PBE+D3(BJ) gives 2H-tin(IV) sulfide ((0001)-plane biaxial strain: -3.6%) a static dielectric constant of 14.0. Experiment gives unstrained SnS2 (P-3m1) a static permittivity of 17.8 (in the basal plane).
PBEsol gives Al3GaO6 (R3) (at 8 GPa) a static dielectric constant of 10.5.